Simulation summary

Q: What does r2SCAN give for AlLaBaO4 (#107)?
A: The ΔE_f is -3.3 eV atom⁻¹.

Q: What does r²SCAN+rVV10 give for Rb4SnCl6 (R-3c)?
A: The ΔE_f is -2.0 eV atom⁻¹.

Task: estimate the HSEsol result for InMgKAs2 (#156).
Answer: calculated minimum vertical gap between the valence and conduction bands 0.62 eV, ρ 4.07 g/cm³ and energy relative to the most stable decomposition products -21 meV atom⁻¹

Q: What does r²SCAN with spin-orbit coupling give for full-Heusler TiRu2Ge (temperature: 900, doping: 20)?
A: The inertial (conductivity) effective mass at 900 K with 10²⁰ electrons/cm³ is 0.98 m_0, the power factor S²σ at optimal electron doping at 900 K for a relaxation time of 10 fs is 89.5 μW/(cm K²), the peak thermoelectric power factor (PF) for electrons along the most favorable axis at 900 K with a constant relaxation time of 10 fs is 89.5 μW/(cm K²), the inertial (conductivity) effective mass at 900 K with 10²⁰ holes/cm³ is 0.27 m_0, the maximum p-type power factor at 900 K (τ = 10 fs) is 23.9 μW/(cm K²) and the maximum p-type power factor along the best axis at 900 K (τ = 10 fs) is 23.9 μW/(cm K²).

Task: estimate the r²SCAN+U+rVV10 result for MnKO2 (#36).
Answer: ΔE_f -1.9 eV atom⁻¹

Q: What does r2SCAN give for Sn2AlYb2Li (#187)?
A: The ρ is 7.36 g/cm³, the cohesive energy of the solid is 3.18 eV atom⁻¹ and the density of states at the Fermi level is 0.547 per eV per atom.

Q: What does r2SCAN give for VTi2CrO8 (#5)?
A: The ρ is 4.07 g/cm³, the energy relative to the most stable decomposition products is 61 meV atom⁻¹ and the cohesive energy of the solid is 6.21 eV atom⁻¹.

Task: estimate the r2SCAN result for PtSrGe (#62) (without spin polarization).
Answer: mean atomic volume 22 A^3/atom

Task: estimate the PBE result for TaCsO3 (#12).
Answer: ΔE_f -2.6 eV atom⁻¹

Task: estimate the r2SCAN result for AlTaN2 (P63/mmc).
Answer: magnetic moment per atom 0.0 Bohr magnetons per atom

Task: estimate the AFQMC on cohesion (with the RPA's size correction) result for anti-Ruddlesden–Popper Ca4As2O.
Answer: cohesive energy from auxiliary-field quantum Monte Carlo 4.14 eV atom⁻¹ and ratio of the correlation contribution to the total cohesive energy 36 %

Q: What does HSE06 give for SnMgLa2O6 (#14)?
A: The calculated minimum vertical gap between the valence and conduction bands is 6.02 eV.

Q: What does r²SCAN+U give for NiCr2TcO6 (R3)?
A: The highest magnetic moment on any atom is 2.44 Bohr magnetons, the μ_0M is 0.00 T and the lowest energy among non-FM spin configurations, referenced to FM is -81 meV per magnetic atom.

Task: estimate the r2SCAN result for ScNi2SbO6 (#146).
Answer: K_0 192 GPa

Q: What does r²SCAN+U give for orthorhombic VLaO3?
A: The highest magnetic moment on any atom is 1.47 Bohr magnetons and the lowest energy among non-FM spin configurations, referenced to FM is -24.5 meV per magnetic atom.
Experimentally, it has an ordered moment of 1.3 μB (distorted perovskite, for V, neutron scattering).

Q: What does r2SCAN give for AgSrGe (#155)?
A: The ΔE_f is -0.5 eV atom⁻¹.